| Formula | Symmetry | System | Functional | Remark | Calculated smallest direct gap [eV] | observed |
|---|---|---|---|---|---|---|
| Be2Hg2ZnS5 | I-4m2 | -1.2% uniaxial strain along [110] | DFT (PBEsol) | - | 0.983 | - |
| MgPbF6 (magnesium lead fluoride) | R-3, No. 148 | - | HSE06 hybrid DFT | - | 5.488 | - |
| CdHgS2 (cadmium mercury sulfide) | P-4m2, No. 115 | at 8 GPa | MGGAC | - | 1.363 | - |
| In2BP3 | I-4m2, No. 119 | -1.5% biaxial strain in the (001) plane, other dimensions held | DFT (PBEsol) | doubtful: the gap is so narrow that the bands may be crossed or inverted | 0.248 | - |
| WMoS4 (tungsten molybdenum sulfide) | P-6m2, No. 187 | +3% biaxial strain in the (0001) plane | rev-vdW-DF2 | - | 1.206 | unstrained WMoS4 (alloy, P63/mmc): smallest direct gap 1.85 eV (photoluminescence) |
| ThTeF2 | Pmmn, No. 59 | -2.4% uniaxial strain along [001], other dimensions held | WC | - | 1.305 | - |
| GaBNP | P3m1, No. 156 | -1.5% biaxial strain in the (10-10) plane | GLLB-SC | - | 0.845 | - |
| HfPbO4 (hafnium lead oxide) | I-4m2, No. 119 | on the lattice of HfSnO4 | HSE06 hybrid DFT | - | 3.909 | - |
| Ba4SeTe3 | Cmmm, No. 65 | - | GW (G0W0 from r2SCAN) | - | 2.678 | - |
| Al4AsSb3 | P3m1, No. 156 | +3% uniaxial strain along [0001] | AM05 | - | 0.233 | - |
| Ba3As2O8 | R-3m, No. 166 | - | r2SCAN meta-GGA | doubtful: two programs disagree under PBEsol | 5.381 | - |
| Mg2CdZnO4 (magnesium cadmium zinc oxide) | P-4m2, No. 115 | at 4 GPa | HSE06 hybrid DFT | - | 2.987 | - |
| HfZr2S6 (hafnium zirconium sulfide) | P-31m, No. 162 | - | r2SCAN+D3(BJ) | - | 1.858 | - |
| Na2ClBr | R-3m, No. 166 | - | HSE06 hybrid DFT | - | 5.470 | - |
| MgBiO3 (magnesium bismuth oxide) | R-3, No. 148 | +2% biaxial strain in the (10-10) plane, other dimensions held | DFT (PBEsol) | - | 0.808 | - |
| Rb4HgP2 (rubidium mercury phosphide) | R-3m, No. 166 | - | PBE0 | - | 2.161 | - |